At the vdW-DF-cx level, Ba2LaRuO6 in P-1 (remark: not the ground state) shows a max. atomic spin moment ms of 1.863 Bohr magnetons. In experiments on Ba2LaRuO6 (P-1), the ordered moment is 1.96 μB (powder, for Ru, neutron diffraction).
According to HSE06+D3(BJ), Na2PtI6 in R-3 (uniaxial strain ∥ [11-20]: -3%) has a lowest zone-center optical phonon frequency (negative if imaginary) of 37.62 1/cm.